| Crystal | Space group | Case | Theory | Result | measured |
|---|---|---|---|---|---|
| Pd16AuSe31 | P1 | - | r2SCAN | magnetization M 0.00 μ_B/atom | - |
| W5CdB18 | P3m1 | - | r2SCAN | magnetization M 0.00 μ_B/atom | - |
| Ge3 Ti4 V1 | No. 162 | - | r2SCAN | bulk modulus K 145 GPa | - |
| CaPtCu | Imma | (211) surface | r2SCAN+rVV10 | specific surface energy 1.41 J m⁻² | - |
| ZrPd3 | Pm-3m | neutral Pd vacancy | r2SCAN with the RPA's correction | formation energy of a neutral Pd vacancy including the random phase approximation correction 2.64 eV | - |
| Ni3O(OH)4 | P-3m1 | start: r²SCAN | G₀W₀@r2SCAN | fundamental gap from single-shot GW on top of r²SCAN 4.24 eV; smallest same-spin direct gap from G0W0 on top of r²SCAN 4.30 eV; spin splitting of the conduction band edge (r2SCAN+G0W0) 0.00 eV; valence band edge spin splitting (G0W0 on r2SCAN) 0.00 eV | - |
| rhombohedral Ir3Te8 | - | (10-11) surface plane | RPBE | RPBE-calculated hydrogen adsorption energy ΔE_H* -0.619 eV; RPBE-calculated adsorption energy E_ads for CO -1.46 eV; RPBE adsorption energy of H relative to that of CO 0.84 eV | - |
| rock-salt hafnium(III) nitride | No. 225 | - | r2SCAN | V/N 11.5 Å³/atom | volume = 11.53 Å³/atom (diffraction) |